rutile O2Sn, (001) in-plane biaxial strain of +1.6%, no out-of-plane cell relaxation | HSE06@PBE | theoretical minimum direct energy gap: 2.530 eV [expt.: O2Sn (P42/mnm): band gap = 3.7 eV (n-type)]
SnO (space group Pmn21) | r2SCAN meta-GGA | theoretical minimum direct energy gap: 2.340 eV [expt.: SnO (P4/nmm): smallest direct gap = 2.27 eV]
ordered Ga0.5Sc0.5N (space group P-6m2) | GGA-PBE | theoretical minimum direct energy gap: 0.252 eV
BaSr2Ti3O9 (space group P-3m1) | HSE06 hybrid DFT | theoretical minimum direct energy gap: 3.515 eV
AlO6Pb2Ta (space group P4/mmm), -1% biaxial strain parallel to (001) | GLLB-SC | theoretical minimum direct energy gap: 3.134 eV
orthorhombic LaO3Sc, (001) in-plane biaxial strain of +2.4%, no out-of-plane cell relaxation | DFT-LDA | theoretical minimum direct energy gap: 3.987 eV [expt.: unstrained LaO3Sc (Pnma): band gap = 6.0 eV (onset of optical conductivity)]
PbGeTi2O6 (space group P4/mmm) | PBE+U | theoretical minimum direct energy gap: 2.367 eV
Y2S2Te (space group I4/mmm), at 2 GPa | HSE06@PBE | theoretical minimum direct energy gap: 1.769 eV